{"formula": "RbGeCl₃", "sg": "#11", "xc": "PBEsol", "average volume per atom [Å³/atom]": 29.8, "experimental value": "volume = 30.86 Å³/atom (diffraction)"}
{"formula": "rock-salt GeC", "sg": "Fm-3m", "xc": "MACE-MPA-0 (machine-learned potential)", "average volume per atom [Å³/atom]": 11.0}
{"formula": "ordered Li₂Sr₀.₅Ca₀.₅Nb₂O₇", "sg": "#38", "xc": "MACE-MPA-0+D3(BJ) (machine-learned potential)", "average volume per atom [Å³/atom]": 11.9}
{"formula": "NiPtGeSi", "sg": "#31", "xc": "PBEsol", "average volume per atom [Å³/atom]": 14.1}
{"formula": "MnFe₂Ni₃", "sg": "#47", "xc": "MEAM (force field)", "average volume per atom [Å³/atom]": 11.6}
{"formula": "cubic Ag2O", "sg": "Pn-3m", "xc": "PBEsol", "average volume per atom [Å³/atom]": 17.3, "experimental value": "volume = 17.98 Å³/atom (diffraction)"}
{"formula": "Al4P2S3", "sg": "P-6m2", "xc": "PET-MAD-S 1.6 (machine-learned potential)", "average volume per atom [Å³/atom]": 18.8}
{"formula": "Nb₄NiSi", "sg": "#124", "xc": "BLYP", "average volume per atom [Å³/atom]": 16.9}
{"formula": "ordered W₁.₅Mo₀.₅S₃O", "sg": "#8", "xc": "PET-MAD-S 1.6+D3(BJ) (machine-learned potential)", "average volume per atom [Å³/atom]": 16.6}
{"formula": "rock-salt CsH", "sg": "#225", "xc": "WC", "average volume per atom [Å³/atom]": 30.7, "experimental value": "volume = 32.40 Å³/atom (diffraction)"}
{"formula": "Mg₃SbAs", "sg": "#67", "xc": "r2SCAN", "average volume per atom [Å³/atom]": 26.0}
{"formula": "CoIrGa₆", "sg": "#31", "xc": "PBEsol", "average volume per atom [Å³/atom]": 16.4}